First-principles data

| formula | space group | system | theory | remark | result | measured |
|---|---|---|---|---|---|---|
| Ca6GeO8 | Fm-3m | - | PBEsol | - | bulk modulus K 113 GPa | - |
| NaSrTlCl6 | P312 | - | PBEsol | - | G_H 5.96 GPa; Young's modulus (Voigt–Reuss–Hill average) 15.98 GPa; C11 30.13 GPa; C12 18.16 GPa; C13 10.94 GPa | - |
| Bi2O2BrI | P4mm | - | PBEsol+D3(BJ) | doubtful: it relaxed to a cell whose proportions differ from the given one's by over 8% | hole conductivity effective mass (directional harmonic mean) 0.647 mₑ; G_H 31.99 GPa; Young's modulus (Voigt–Reuss–Hill average) 80.65 GPa; C11 126.0 GPa; C12 64.15 GPa | - |
| B3 BeSe | - | (110)-plane biaxial strain: -0.8% | GFN1-xTB (tight binding) | - | volume 16.8 Å³/atom | - |
| InAl5N4As2 | R3 | (0001)-plane biaxial strain: +2.4% | r2SCAN | - | volume 16.3 Å³/atom | - |
| Sc2PN | P4/mmm | at 3 GPa | HSE12 | - | volume 14.8 Å³/atom | - |
| sinoite (Si2N2O) | - | (010)-plane biaxial strain: -1.5% | PET-OMAD-S (machine-learned potential) | - | volume 11.7 Å³/atom | unstrained Si2N2O (Cmc21): volume 11.70 Å³/atom (diffraction) |
| ScSF | P4/nmm | on the lattice of YSF | GAM | - | lowest optical phonon frequency at Γ (imaginary shown as negative) -77.15 1/cm | - |
| Sc2AlO | P63/mmc | - | PBEsol | - | C33 220.7 GPa; C44 91.84 GPa; ν_VRH 0.209; polycrystalline longitudinal elastic wave velocity v_l 7.889 km/s; isotropic aggregate V_S 4.787 km/s; θ_D from the mean sound velocity 633.9 K | - |
| TlCdSbCl6 | P312 | - | MACE-MPA-0 (machine-learned potential) | - | lowest optical phonon frequency at Γ (imaginary shown as negative) 30.04 1/cm | - |
| MoSn2S6 | R-3 | - | r2SCAN+rVV10 | - | C44 12.03 GPa; ν_VRH 0.234 | - |
| Ge3C | C2/m | - | PET-OMAD-S (machine-learned potential) | - | volume 16.8 Å³/atom | - |